Simulation summary

Q: What does r2SCAN give for AlB4N5 [Imm2] (at 12 GPa)?
A: The volume is 6.5 Å³ per atom.

Task: estimate the LDA result for Zn2InSb2 [P-3m1].
Answer: volume 23.5 Å³ per atom

In the lab, AgAl (R-3m) shows a volume of 17.18 Å³/atom (diffraction).
Q: What does HSE06 give for AgAl [Pnma]?
A: The volume is 17.3 Å³ per atom.

Task: estimate the HISS result for ZrCuSn [P63mc].
Answer: volume 18.6 Å³ per atom

Q: What does r2SCAN give for Mg2Zr2Ag [I4/mmm]?
A: The volume is 21.1 Å³ per atom.

As measured, Cd2GeO4 (Pnma) has a volume of 13.54 Å³/atom (diffraction).
Task: estimate the r2SCAN result for Cd2GeO4 [C2/m].
Answer: volume 11.7 Å³ per atom

Task: estimate the PBEsol result for SrLaAgSe3 [Cmcm].
Answer: volume 26.5 Å³ per atom

Task: estimate the HISS result for Mg2La2Cu2Si3Ge [C2].
Answer: volume 19.3 Å³ per atom

Q: What does BEEF-vdW give for ordered Sn0.5Ge0.5 [P-3m1] (ε_biax = -0.8% in the (0001) plane)?
A: The volume is 30.7 Å³ per atom.

Q: What does r2SCAN give for Ba2Ta2Se2OF2 [I4/mmm]?
A: The volume is 19.5 Å³ per atom.

Q: What does PET-OMat-S (machine-learned potential) give for TiSiC2 [R3m] (-0.5% [0001] uniaxial strain)?
A: The volume is 11.9 Å³ per atom.

Task: estimate the BEEF-vdW result for ordered Si0.5Ge0.25Sn0.25 [Cm].
Answer: volume 25.9 Å³ per atom